Compound & Symmetry & System & Theory & Remark & Result & experiment \\
\hline
Ta2Nb3TiC6 & No. 6 & ε = -3.6% along [010], all other strain components zero & PET-OMat-S (machine-learned potential) & - & strain energy per atom 24.67 meV atom⁻¹; σ_uniaxial (tensile > 0) -20.58 GPa & - \\
Fe2PtNi & No. 65 & - & r²SCAN & - & density of states within about 0.2 eV of the Fermi energy 0.571 states/eV per atom; average Fermi velocity 4.910 10⁵ m/s; spin polarization ratio near the Fermi energy -51.44 %; maximum spin magnetic moment on a single atom 3.005 μB & - \\
fluorite calcium fluoride & - & - & GGA-PBE & - & hole effective mass mh* harmonically averaged over directions 2.028 m0 & - \\
TiVSi2 & Pmm2 & - & r²SCAN & - & longest V–X distance (X = first-shell neighbor) 2.867 Å & - \\
WMo & Cmmm & at 6 GPa & LAK & - & density of states within about 0.2 eV of the Fermi energy 0.434 states/eV per atom; average Fermi velocity 8.711 10⁵ m/s & - \\
CdCl2-type magnesium chloride & - & -1.2% equibiaxial strain in (0001) & PBE+D3(BJ) & without LO-TO splitting & highest optical phonon frequency at Γ 359 1/cm & - \\
Se5S & P1 & +2% uniaxial strain along [001] & PET-OMat-S+D3(BJ) (machine-learned potential) & - & atomic volume 25 Å^3/atom & - \\
SnSe2 & - & sheet, +1.5% biaxial strain in its plane & HSE & - & IP 6.6 eV & - \\
norsethite BaMgC2O6 & No. 166 & +1.5% equibiaxial strain in (10-10) & HSE06@PBE & - & computed direct band gap 6.232 eV & - \\
Ge2SnSiO8 & No. 6 & -0.5% equibiaxial strain in (001) & GGA-PBEsol & - & atomic volume 10 Å^3/atom & - \\
Ag2Cu3Al5 & No. 12 & +2.25% shear deformation between [001] and [010] & PET-OMAD-S (machine-learned potential) & - & strain energy per atom 1.256 meV atom⁻¹; τ_shear 1.189 GPa & - \\
SiGa & Pm-3m & - & r²SCAN & doubtful & density of states within about 0.2 eV of the Fermi energy 0.412 states/eV per atom & - \\
CaTi2O5 & Pmmn & - & GGA-PBE & - & atomic volume 13 Å^3/atom & - \\
HfNb2N3 & No. 123 & under 3 GPa & GGA-PBEsol & - & density of states within about 0.4 eV of the Fermi energy 0.430 states/eV per atom & - \\
beta-HGaO2 & - & under 10 GPa & MACE-MPA-0 (machine-learned potential) & - & atomic volume 8 Å^3/atom & HGaO2 (Pnma) at ambient pressure: volume = 8.19 Å³/atom (diffraction) \\
NbMoPt6 & No. 187 & ε = +2% along [0001], all other strain components zero & GGA-PBEsol & - & density of states within about 0.2 eV of the Fermi energy 0.564 states/eV per atom; strain energy per atom 7.861 meV atom⁻¹; σ_uniaxial (tensile > 0) 8.468 GPa & - \\